{"compound": "Mg2Pd", "space_group": "I4/mcm", "method": "DFT-r2SCAN", "calculated band gap Eg [eV]": 0.00}
{"compound": "AlTaO4", "space_group": "No. 109", "method": "GW (G0W0 from r2SCAN)", "calculated band gap Eg [eV]": 4.94}
{"compound": "W2MoMn3B4", "space_group": "No. 38", "method": "DFT-r2SCAN", "calculated band gap Eg [eV]": 0.00}
{"compound": "Y2CdS4 thiospinel", "method": "DFT-HSE06", "calculated band gap Eg [eV]": 2.11}
{"compound": "Cu3PSe4", "space_group": "Pmn21", "method": "DFT-HSE06", "calculated band gap Eg [eV]": 1.10, "lab value": "band gap 1.35 eV (optical band gap)"}
{"compound": "PbBrCl", "space_group": "Pnma", "method": "DFT-r2SCAN", "calculated band gap Eg [eV]": 3.91}
{"compound": "Na2SO4·H2O", "space_group": "No. 4", "method": "DFT-HSE06", "calculated band gap Eg [eV]": 6.43}
{"compound": "Tl2TeCl6", "space_group": "R-3", "method": "DFT-HSE06", "calculated band gap Eg [eV]": 3.20}
{"compound": "Ga3Te4Cl", "space_group": "No. 11", "method": "DFT-HSE06", "calculated band gap Eg [eV]": 0.67}
{"compound": "PtS", "space_group": "No. 84", "method": "DFT-HSE06", "calculated band gap Eg [eV]": 1.27, "lab value": "PtS (P42/mmc): optical gap 0.8 eV (300 K, direct)"}
{"compound": "B2 YCd", "space_group": "No. 221", "method": "DFT-r2SCAN", "calculated band gap Eg [eV]": 0.00}
{"compound": "LaRhSe", "space_group": "No. 216", "method": "DD-r2SCANH with spin-orbit coupling", "calculated band gap Eg [eV]": 1.00}
{"compound": "Li2HfAs2", "space_group": "P-3m1", "method": "HSE06 with spin-orbit coupling", "calculated band gap Eg [eV]": 0.00}
{"compound": "SnI2Cl6", "space_group": "Imm2", "method": "DFT-HSE06", "calculated band gap Eg [eV]": 2.58}
{"compound": "Na5PrW4O16", "space_group": "No. 88", "method": "DFT-HSE06", "remark": "4f levels left out", "calculated band gap Eg [eV]": 5.81}
{"compound": "TlLaSnTe3", "space_group": "No. 44", "method": "DFT-HSE06", "calculated band gap Eg [eV]": 1.13}